{"formula": "InYB2N4", "sg": "Cm, No. 8", "xc": "r2SCAN+rVV10", "lowest optical phonon at the zone centre (negative if imaginary) [cm⁻¹]": 69.23}
{"formula": "Pb2ZrHfO6", "sg": "R3m", "xc": "GLLB-SC", "mean electron effective mass [m_e]": 0.40}
{"formula": "MgNiTi2O6", "sg": "R3", "case": "+2% biaxial strain in the (0001) plane, other dimensions held", "xc": "DFT-PBEsol", "mean distance to the nearest neighbour [Å]": 1.921, "shortest distance from Ti to its first shell of neighbours [Å]": 1.881, "longest distance from Ti to its first shell of neighbours [Å]": 2.120}
{"formula": "Cd6Mo", "sg": "Fm-3m, No. 225", "xc": "DFT-PBEsol", "density [g/cm³]": 8.732, "mean distance to the nearest neighbour [Å]": 2.959, "lattice constant a [Å]": 8.369, "mean distance from the Cd site to its 10 nearest neighbours [Å]": 2.959}
{"formula": "AgPdMg2", "sg": "P4/mmm, No. 123", "xc": "DFT-PBEsol", "lowest optical phonon at the zone centre (negative if imaginary) [cm⁻¹]": 101.5}
{"formula": "pre-perovskite TiPbO3", "sg": "I4/m, No. 87", "case": "+1% uniaxial strain along [001]", "xc": "DFT-PBE", "mean transverse strain [%]": -0.456}
{"formula": "GeSb2S4", "sg": "R-3m", "case": "+1% biaxial strain in the (0001) plane", "xc": "r2SCAN+rVV10", "lattice constant a [Å]": 3.486, "lattice constant c [Å]": 45.62, "density [g/cm³]": 4.612, "mean distance to the nearest neighbour [Å]": 2.532, "shortest distance from Ge to its first shell of neighbours [Å]": 2.432, "longest distance from Ge to its first shell of neighbours [Å]": 2.432}
{"formula": "ordered Ba0.5Sr0.5ZrO3", "sg": "P4/mmm, No. 123", "case": "-1.5% biaxial strain in the (001) plane", "xc": "HSE06@PBE", "calculated smallest direct gap [eV]": 5.403}
{"formula": "LiMo3Se6", "sg": "P-3m1", "xc": "DFT (LDA)", "density of states within about 0.2 eV of the Fermi level [states/eV per atom]": 0.535}
{"formula": "Cu3PS2Se2", "sg": "C2", "case": "+4.5% shear strain between [100] and [010]", "xc": "PET-OMat-S (machine-learned potential)", "lowest optical phonon at the zone centre (negative if imaginary) [cm⁻¹]": 57.96}
{"formula": "GeTe", "sg": "P63/mmc", "xc": "DFT-PBEsol", "density of states at the Fermi level [states/eV per atom]": 0.142}
{"formula": "In2B5AlN8", "sg": "P3m1, No. 156", "case": "+2% biaxial strain in the (0001) plane", "xc": "DFT-PBE", "density of states within about 0.4 eV of the Fermi level [states/eV per atom]": 0.042, "energy relative to the unstrained cell [meV/atom]": 8.634, "mean in-plane stress, positive in tension [GPa]": 8.147}
{"formula": "InBi", "sg": "Pmmn", "xc": "DFT (LDA)", "density of states at the Fermi level [states/eV per atom]": 0.469}
{"formula": "cubic BaTiO3", "sg": "Pm-3m", "xc": "DFT-r2SCAN", "shear modulus (Hill average) [GPa]": 118.9, "Young's modulus (Hill average) [GPa]": 292.5, "elastic constant C11 [GPa]": 314.9, "elastic constant C12 [GPa]": 113.8, "elastic constant C44 [GPa]": 132.9, "expt.": "Young's modulus 120 GPa (cubic, ceramic, above Tc), C11 214 GPa (cubic), C12 140 GPa (cubic), C44 108 GPa (cubic, single crystal, paraelectric phase); BaTiO3 (tetragonal, P4mm): shear modulus 67 GPa (polycrystal, 293 K)"}
{"formula": "VTiBa2S6", "sg": "P-3m1, No. 164", "case": "-1% biaxial strain in the (0001) plane", "xc": "DFT-PBE", "largest spin moment on one atom [μB]": 0.271, "energy relative to the unstrained cell [meV/atom]": 1.643, "mean in-plane stress, positive in tension [GPa]": -1.097}
{"formula": "SnPbCa2F8", "sg": "P4mm, No. 99", "xc": "PET-MAD-S 1.6+D3(BJ) (machine-learned potential)", "formation energy [eV/atom]": -3.27}
{"formula": "ordered SnS0.375Se0.375Te0.25", "sg": "Pm, No. 6", "case": "+1.5% uniaxial strain along [100]", "xc": "rev-vdW-DF2", "volume [Å³/atom]": 28.1}
{"formula": "TaTiSr2O6", "sg": "P4/mmm, No. 123", "case": "+0.75% biaxial strain in the (001) plane", "xc": "DFT-PBEsol", "volume [Å³/atom]": 12.6}
{"formula": "SnAl2MgO6", "sg": "R32, No. 155", "case": "at 8 GPa", "xc": "optB86b-vdW", "hole mass (harmonic mean over directions) [m_e]": 0.708}
{"formula": "VTiPb2S6", "sg": "Pmm2, No. 25", "case": "+1.6% biaxial strain in the (001) plane", "xc": "DFT (LDA)", "lattice constant a [Å]": 4.695, "lattice constant b [Å]": 9.318, "lattice constant c [Å]": 4.804, "density [g/cm³]": 5.575, "mean distance to the nearest neighbour [Å]": 2.354, "shortest distance from V to its first shell of neighbours [Å]": 2.057}
{"formula": "MgBaTe2O7", "sg": "Ama2, No. 40", "case": "-3% uniaxial strain along [100]", "xc": "DFT-r2SCAN", "lattice constant a [Å]": 5.406, "lattice constant b [Å]": 15.49, "lattice constant c [Å]": 7.347, "density [g/cm³]": 5.709, "mean distance to the nearest neighbour [Å]": 1.981, "shortest distance from O to its first shell of neighbours [Å]": 1.845, "expt.": "MgBaTe2O7 (Ama2): a = 5.558, b = 15.215, c = 7.307 Å (296 K, diffraction, on the paper's own axes)"}
{"formula": "TaLuO4", "sg": "P21/c, No. 14", "xc": "DFT-PBE", "mean distance from the Lu site to its 8 nearest neighbours [Å]": 2.433}
{"formula": "ZnCoO2", "sg": "P-6m2, No. 187", "xc": "rigid-ion Morse (force field)", "remark": "doubtful: it relaxed to a cell whose proportions differ from the given one's by over 8%", "volume [Å³/atom]": 11.0}
{"formula": "GeSi9", "sg": "I-4", "xc": "PET-OMat-S (machine-learned potential)", "formation energy [eV/atom]": 0.01}